Computed values

Compound, Symmetry, Functional, Computed smallest direct gap [eV], observed
LaNbO4, C2/c, HSE06, 5.26, "LaNbO4 (monoclinic fergusonite, C2/c): band gap 4.35 eV (powder, UV-vis diffuse reflectance)"
antifluorite sodium oxide, -, HSE06, 3.50, -
Ca8Cu2O9, "C2/m, monoclinic", HSE06, 3.73, -
Cu3TaSe2S2, "Pmn21, orthorhombic", HSE06, 1.68, -